Simulation summary

- HgZnS$_{2}$ (Pmn2$_{1}$, no. 31): PBEsol V/N 22.0 Å3/atom
- LiLuSi$_{2}$O$_{6}$ (R$\bar{3}$, no. 148): PBEsol direction-averaged optical dielectric constant 3.346, directionally averaged long-wavelength refractive index 1.829, birefringence n$_{∥}$ − n$_{⊥}$ relative to the optic axis 0.130
- ZrTiS4Br4 (C2): r2SCAN+D3(BJ) (remark: without LO-TO splitting) top zone-centre optical mode 575 cm⁻¹
- Cs$_{2}$MgH$_{4}$ (I4/mmm, no. 139): GW (G₀W₀@r2SCAN) theoretical minimum direct band gap 5.446 eV
- Heusler NbRu$_{2}$Al, +0.8% uniaxial deformation along [001]: r2SCAN+SOC D(E) averaged from about 0.2 eV below to about 0.2 eV above E$_{F}$ 0.044 states/eV per atom, strain energy 1.030 meV per atom, applied uniaxial stress (σ > 0 for tension) 2.818 GPa
- K2NaSbS2Se2 (Fmm2): r2SCAN m$_{e}$* 0.81 m_e
- NiPtAl$_{2}$ (I$\bar{4}$m2, no. 119): MACE-MPA-0 (machine-learned potential) elastic modulus C$_{44}$ 48.59 GPa, polycrystalline Poisson's ratio ν (Hill average) 0.419
- La$_{3}$Ga$_{2}$ (I4/mmm, no. 139): optB88-vdW (remark: doubtful: it includes the strain energy of another functional's geometry) formation energy -0.43 eV atom⁻¹
- Nb$_{2}$CSi (Imm2, no. 44), lattice parameters set to W$_{2}$CSi values: vdW-DF2 (remark: doubtful: the cells may differ in a second way, such as a distortion that only some of them made, so their differences needn't come from the stated change) D(E) averaged from about 0.2 eV below to about 0.2 eV above E$_{F}$ 0.530 states/eV per atom, ⟨v$_{F}$⟩ 3.245 10⁵ m/s
- Rh$_{3}$Ir (Pm$\bar{3}$m, no. 221), -3% uniaxial deformation along [001]: PBEsol lowest zone-center optical phonon frequency (negative if imaginary) 152.3 cm⁻¹
- Zr$_{2}$Ru (P$\bar{3}$m1, no. 164): PET-MAD-S 1.6 (machine-learned potential) K$_{0}$ 126 GPa
- AlSc$_{2}$Zr (P4/mmm, no. 123): r2SCAN theoretical bandgap energy 0.00 eV
- Mg$_{3}$Ni$_{2}$Cu (Cmmm, no. 65): PET-OMat-S (machine-learned potential) K$_{0}$ 84 GPa
- Mo$_{2}$TaSi$_{3}$ (Amm2, no. 38): r2SCAN+SOC formation energy -0.15 eV atom⁻¹
- α-TeO2 (P41212), -1% biaxial strain in the (110) plane: r2SCAN static dielectric constant ε$_{0}$ 21.8; vs expt.: unstrained TeO2 (P41212): static permittivity 23.4 (single crystal, 298 K)
- Rb5TlC2O6F2 (Pm): r2SCAN m$_{e}$* 1.15 m_e
- Ba$_{2}$AlVO$_{6}$ (Fm$\bar{3}$m, no. 225): PBEsol K$_{0}$ 177 GPa
- beta-HfMo2O8 (C2/c), +3% uniaxial strain along [100], other dimensions held: r2SCAN theoretical minimum direct band gap 3.340 eV
- Ag$_{4}$CuAu$_{3}$As$_{4}$ (I$\bar{4}$2m, no. 121): HISS V/N 18.5 Å3/atom
- B19 TiAu (Pmma, no. 51), +1.5% (001) biaxial strain, out-of-plane dimension fixed: PBEsol+DMFT theoretical bandgap energy 0.00 eV
- Sc6In2GaS3 (C2/m): r2SCAN average distance between In and its 6 nearest neighbours 3.009 Å, average distance between Ga and its 6 nearest neighbours 2.967 Å
- K$_{2}$LiP (R3m, no. 160): optB88-vdW (remark: doubtful: it relaxed to a cell whose proportions differ from the given one's by over 8%) V/N 27.4 Å3/atom
- Ge$_{2}$Al$_{3}$GaO$_{8}$ (P1, no. 1): PBEsol isotropic shear modulus μ (Hill approximation) 28.17 GPa, isotropic Young's modulus in the Voigt–Reuss–Hill (VRH) scheme 71.07 GPa, highest zone-center phonon frequency of the computed cell 975.6 cm⁻¹, ΔE$_{mix}$ vs. Ama2 GeGa$_{2}$O$_{4}$ and Ama2 GeAl$_{2}$O$_{4}$ 2.097 meV per atom, polycrystalline Poisson's ratio ν (Hill average) 0.261, isotropic aggregate V$_{P}$ 4.915 km/s
- ZnSiO$_{3}$ (R3c, no. 161): r2SCAN V/N 8.4 Å3/atom; vs expt.: ZnSiO3 (C2/c): volume 11.05 Å³/atom (diffraction)